DFT results

Within DFT-r2SCAN, monoclinic Sr₄O₃F₂ (C2/m) is found to have a lattice constant a of 12.28 angstrom, a unit-cell parameter b of 3.632 angstrom, a unit-cell parameter c of 9.286 angstrom, a crystal density of 4.233 g/cm³, an average nearest-neighbor distance of 2.487 angstrom and an angle between the a and c axes of the conventional cell of 124.2 deg.
PbPo (Fm-3m) was studied in DFT-r2SCAN, where its lattice constant a equals 6.667 angstrom, its crystal density equals 9.329 g/cm³, its average nearest-neighbor distance equals 3.333 angstrom and its shortest interatomic distance d_min equals 3.333 angstrom. Experimentally, it has a = 6.59 Å (NaCl type, 298 K) and a density of 9.6 g/cm³ (halite).
Within r2SCAN+rVV10, orthorhombic hafnium pentatelluride (Cmcm) is found to have a lattice constant a of 4.000 angstrom, a unit-cell parameter b of 14.73 angstrom and a unit-cell parameter c of 13.66 angstrom. In the lab, it shows a = 3.971, b = 14.499, c = 13.729 Å (295 K, powder diffraction, on the paper's own axes).
orthorhombic Sc₂BaO₄ (Cmcm) was studied in DFT-r2SCAN, where its lattice constant a equals 3.250 angstrom, its unit-cell parameter b equals 10.64 angstrom and its unit-cell parameter c equals 10.92 angstrom.
Hg substituting for Au (next to 2 Au, 3 In and 4 Sb) in Au4In3Sb (Pmm2) (12.5% Hg) was studied in DFT-r2SCAN, where its lattice constant a equals 3.985 angstrom, its unit-cell parameter b equals 4.103 angstrom, its unit-cell parameter c equals 10.81 angstrom, its average nearest-neighbor distance at the 9-coordinate dopant site equals 3.041 angstrom and its change in average atomic volume equals 2.653 %.
Within DFT-HSE06, the Zn_Cd defect (site 3 of 3) in orthorhombic Cd₄STe₃ (Pmn2₁) (1 in every 16 substituted) is found to have a lattice constant a of 8.985 angstrom, a unit-cell parameter b of 7.784 angstrom, a unit-cell parameter c of 7.363 angstrom, an average nearest-neighbor distance at the 4-coordinate dopant site of 2.621 angstrom and a change in average atomic volume of -1.292 %.
Within DFT-r2SCAN, the S_I defect (2-fold site) in a sheet of PdTeI₂ (x_S = 25%) is found to have a lattice constant a of 3.953 angstrom, a unit-cell parameter b of 7.125 angstrom, a thickness t measured between outermost atomic centres of 6.915 angstrom, an average nearest-neighbor distance at the 2-coordinate dopant site of 2.707 angstrom and an areal strain based on area per atom of -1.402 %.
S substituting for I in CuI (P-3m1) (1 in 18) was studied in r2SCAN+D3(BJ), where its lattice constant a equals 4.087 angstrom, its unit-cell parameter c equals 7.142 angstrom, its average nearest-neighbor distance at the 4-coordinate dopant site equals 2.238 angstrom and its change in average atomic volume equals -1.271 %.
Within DFT-HSE06, Ge substituting for Si (site 5 of 5) in SnSi7C8 (Pmm2) (3.57% Ge) is found to have a lattice constant a of 3.136 angstrom, a unit-cell parameter b of 6.283 angstrom, a unit-cell parameter c of 8.891 angstrom, an average nearest-neighbor distance at the 4-coordinate dopant site of 1.977 angstrom and a change in average atomic volume of 0.429 %.
monoclinic Sb₆S₂Te₇ (C2/m) was studied in DFT-r2SCAN, where its lattice constant a equals 21.47 angstrom, its unit-cell parameter b equals 4.221 angstrom and its unit-cell parameter c equals 14.26 angstrom.
The Ag_Pd defect in orthorhombic Zn₂PdMg₅ (Fmmm) (1 in every 4 substituted) was studied in DFT-PBEsol (remark: doubtful: the k-mesh, or the interpolation on it, may be too coarse), where its lattice constant a equals 9.739 angstrom, its unit-cell parameter b equals 9.837 angstrom and its unit-cell parameter c equals 12.49 angstrom.
tavorite-type LiPVO₄F was studied in DFT-HSE06, where its lattice constant a equals 5.166 angstrom, its unit-cell parameter b equals 5.303 angstrom and its unit-cell parameter c equals 7.309 angstrom. In the lab, it shows a = 5.173, b = 5.308, c = 7.261 Å (triclinic tavorite-type, 300 K, neutron powder diffraction, on the paper's own axes).